Computed values

Compound & Space group & System & experimental value & Method & Remark & Result \\
\hline
cubic PtPb$_{2}$ & Fm$\bar{3}$m, cubic & - & - & MACE-MPA-0 (machine-learned potential) & without LO-TO splitting & highest-frequency Γ mode without LO–TO splitting 88 cm-1 \\
tetragonal V$_{4}$Pd & I4/mmm, tetragonal & - & - & DFT-PBEsol & - & mean atomic volume 13.3 Å³/atom \\
Zn3PCl2I & Pm & - & - & DFT-PBEsol & - & bulk modulus B$_{0}$ 30 GPa \\
TlLiMg3O4 & Cm & - & - & DFT-r2SCAN & - & computed lowest direct bandgap 3.280 eV \\
cubic Mn$_{2}$CoSn & F$\bar{4}$3m, cubic & -2.4% [111] uniaxial strain & - & DFT-r2SCAN & - & DOS within ~0.2 eV of E$_{F}$ 0.293 states/eV per atom; mean Fermi speed 6.144 10⁵ m/s; spin polarisation near the Fermi level 11.06 %; highest spin moment of any atom 3.896 μ_B; strain energy 5.918 meV per atom; stress along the uniaxial loading direction (positive for tension) -5.596 GPa \\
LuGaO3 & R32 & on the lattice of ScGaO3 & - & DD-RSH-CAM+SOC & - & computed band-gap energy 7.18 eV \\
Tl2MgSiS4 & I-42m & on the lattice of K2MgSiS4 & - & DFT-r2SCAN & - & minimum optical phonon frequency ω$_{min}$ at the Γ point (imaginary modes negative) 16.48 cm-1 \\
orthorhombic Cu$_{2}$MnTiS$_{2}$Se$_{2}$ & Fmm2, orthorhombic & - & - & r²SCAN+rVV10 & not the ground state & mean atomic volume 20.5 Å³/atom \\
hexagonal FrLuTe$_{2}$ & P6$_{3}$/mmc, hexagonal & - & - & DFT-PBEsol & - & bulk modulus B$_{0}$ 31 GPa \\
Si2N2O & Cmc21 & +3.38% shear strain between [001] and [100] & - & MS-PBEl & - & computed lowest direct bandgap 5.526 eV \\
tetragonal Ta$_{2}$RhPd & P4/mmm, tetragonal & - & - & DFT-r2SCAN & - & phonon contribution to the basal-plane electrical resistivity at 300 K 20.69 μΩ-cm; c-axis ρ$_{e}$-ph at 300 K 20.30 μΩ-cm; electron-phonon coupling strength λ 0.699; electron mean free path at 300 K 4.301 nm \\
monoclinic K$_{2}$CdThTe$_{3}$S & Pm, monoclinic & - & - & DFT-r2SCAN & - & orientationally averaged effective hole mass (harmonic average) 0.682 m₀; highest Γ-point phonon frequency of the simulation cell 359.3 cm-1 \\
tetragonal KCu$_{2}$As$_{2}$ & I4/mmm, tetragonal & - & - & PET-OMat-S (machine-learned potential) & - & elastic constant C$_{44}$ 21.95 GPa; Poisson's ratio from the Hill-averaged bulk and shear moduli 0.302; polycrystalline longitudinal sound velocity 4.093 km/s; v$_{t}$ (polycrystal) 2.180 km/s; Θ$_{D}$ (elastic) 270.7 K \\
cubic ordered Rb$_{0.5}$K$_{0.5}$Cl & Fm$\bar{3}$m, cubic & - & - & DFT-r2SCAN & - & computed band-gap energy 5.75 eV \\
Sr5Bi2O2 & P4/mmm & - & - & DFT-PBEsol & - & electron effective mass m* 0.16 m₀ \\
Y6C3Se2S & C2/m & +1.5% biaxial strain in the (001) plane & - & DFT-HSE06 & - & computed lowest direct bandgap 0.911 eV \\
WC-type molybdenum phosphide & - & biaxially strained by +1% in the (0001) plane & - & DFT (LDA) & - & DOS within ~0.2 eV of E$_{F}$ 0.436 states/eV per atom; mean Fermi speed 5.703 10⁵ m/s \\
D1a WNi$_{4}$ & - & - & a = 5.73, c = 3.55 Å (body-centred tetragonal) & DFT-r2SCAN & - & crystallographic density D$_{x}$ 12.24 g cm⁻³; mean nearest-neighbour (NN) spacing 2.509 Å; a 5.684 Å; unit-cell parameter c 3.514 Å; average nearest-neighbor distance at the 12-coordinate W site 2.526 Å \\
orthorhombic CuC$_{2}$N$_{3}$ (copper(I) dicyanamide) & Cmcm, orthorhombic & biaxially strained by +2% in the (001) plane & - & r²SCAN+D3(BJ) & - & strain energy 0.948 meV per atom; average in-plane stress (tensile positive) 0.556 GPa \\
1:2 ordered perovskite barium calcium tantalate & - & - & - & r²SCANh & - & computed band-gap energy 4.72 eV \\
hexagonal Zr$_{3}$W$_{3}$Ge$_{2}$Si & P$\bar{6}$2m, hexagonal & - & - & DFT (LDA) & - & DOS within ~0.2 eV of E$_{F}$ 1.002 states/eV per atom \\
rutile stannic oxide & - & biaxially strained by -2.4% in the (100) plane & unstrained SnO2 (rutile, P42/mnm): highest zone-centre phonon 782 cm⁻¹ (single crystal, B2g) & rigid-ion Morse (force field) & without LO-TO splitting & highest-frequency Γ mode without LO–TO splitting 879 cm-1 \\
cubic ZrPtNi$_{4}$ & F$\bar{4}$3m, cubic & at 5 GPa & - & MACE-MPA-0 (machine-learned potential) & - & mean atomic volume 12.9 Å³/atom \\
monoclinic Sn$_{2}$Ge$_{2}$S$_{3}$Se & Cm, monoclinic & biaxially strained by +1% in the (001) plane & - & DFT-r2SCAN & doubtful: it relaxed to a cell whose proportions differ from the given one's by over 8% & mean atomic volume 24.6 Å³/atom \\
triclinic MgZn$_{3}$Si$_{4}$As$_{8}$ & P1, triclinic & - & - & DFT-r2SCAN & - & electron effective mass m* 0.32 m₀ \\
orthorhombic PdAu$_{5}$ & Cmmm, orthorhombic & constrained to the NiAu$_{5}$ lattice & - & SevenNet-l3i5 (machine-learned potential) & without LO-TO splitting & highest-frequency Γ mode without LO–TO splitting 146 cm-1 \\
glaserite-type Cs$_{3}$NaMo$_{2}$O$_{8}$ & - & - & formation enthalpy -3000 kJ/mol for Cs3NaMo2O8 (glaserite type, powder, 298.15 K, solution calorimetry in 2 M HNO3) & DFT-PBEsol & - & formation energy per atom -2.14 eV per atom \\
tetragonal AgAl$_{3}$As$_{2}$Te$_{2}$ & P$\bar{4}$m2, tetragonal & +1.6% biaxial (100) strain at constant perpendicular cell length & - & DFT-r2SCAN & - & minimum optical phonon frequency ω$_{min}$ at the Γ point (imaginary modes negative) 35.31 cm-1 \\
tetragonal ordered Mg$_{0.5}$Zn$_{0.5}$Te & I$\bar{4}$2d, tetragonal & biaxially strained by -0.5% in the (110) plane & - & DFT-PBEsol & without LO-TO splitting & highest-frequency Γ mode without LO–TO splitting 256 cm-1 \\
trigonal NaMgAgF$_{6}$ & P312, trigonal & constrained to the NaMgCuF$_{6}$ lattice & - & DFT-PBEsol & doubtful: the cells may be in different spin or electronic states, so their differences needn't come from the stated change; without LO-TO splitting & highest-frequency Γ mode without LO–TO splitting 479 cm-1 \\
trigonal Hg$_{2}$Zn$_{4}$S$_{3}$Se$_{3}$ & P3m1, trigonal & - & - & GW (G₀W₀@r²SCAN) & - & computed band-gap energy 1.46 eV \\
tetragonal Zr$_{3}$PbO$_{8}$ & I$\bar{4}$2m, tetragonal & - & - & DFT-r2SCAN & - & electron effective mass m* 0.91 m₀ \\